According to SevenNet-0 (machine-learned potential), NiCoZrHf (Amm2) has a volume of 16.3 Å^3/atom.
At the DFT (PBEsol) level, Rb2ZrI3Br3 (R-3m) (2 + 2 superlattice) shows a formation energy of -1.60 eV per atom.
According to DFT (PBEsol), AlCoFeMnSc2 (P21/m) (superlattice with a 1 + 1 repeat) has a theoretical density of 5.591 g/cm³, an avg. NN distance rNN of 2.566 Å, an a-axis length of 4.943 Å, a unit-cell edge length b of 4.821 Å, a lattice parameter c of 7.145 Å and an interaxial angle β in the conventional cell of 90.46 degrees.
According to MACE-MPA-0+D3(BJ) (machine-learned potential), Fe3Hf2As2 (R3m) has a modulus of rigidity (Hill average) of 67.07 GPa, an E_VRH of 180.9 GPa, an elastic tensor component C11 of 302.9 GPa, an elastic tensor component C12 of 163.4 GPa, an elastic tensor component C13 of 157.9 GPa and an elastic tensor component C33 of 244.1 GPa.
According to DFT (PBEsol), CdHgSe2 (P4/nmm) (4 + 4 superlattice) has a volume of 22.6 Å^3/atom.
At the DFT (PBEsol) level, InAlRh2 (R-3m) (superlattice with a 2 + 2 repeat) shows a theoretical electronic band gap of 0.00 eV.
According to MACE-MPA-0 (machine-learned potential), PbSnCdCa4 (R-3m) (superlattice with a 2 + 2 repeat) has an elastic tensor component C44 of 19.41 GPa, a VRH Poisson's ratio of 0.231, a polycrystalline longitudinal sound velocity of 3.605 km/s, a transverse sound velocity vt of the polycrystalline aggregate of 2.133 km/s and an elastic-constant Debye temperature TD of 221.7 K.
At the rSCAN level, MoBO4 (I-4) (remark: doubtful: it includes the strain energy of another functional's geometry) shows a formation energy of -2.13 eV per atom.
At the r2SCAN meta-GGA level, MoV2HfN2 (Imm2) shows a formation energy of -0.87 eV per atom.
At the DFT (PBEsol) level, Cu2Sn (Pnma) shows a theoretical density of 8.796 g/cm³, an avg. NN distance rNN of 2.595 Å, an a-axis length of 6.377 Å, a unit-cell edge length b of 3.741 Å, a lattice parameter c of 7.781 Å and an average nearest-neighbor distance around Sn (CN = 12) of 2.875 Å.
When BaTiO3 (tetragonal, P4mm) is measured, the band gap is 3.3 eV. According to r²SCAN0, rhombohedral BaTiO3 (R3m) has a theoretical electronic band gap of 5.09 eV.
Measurements on CdSe (P63mc) find a bulk modulus of 53 GPa (wurtzite). According to r2SCAN meta-GGA, hexagonal cadmium(II) selenide has an incompressibility of 52 GPa.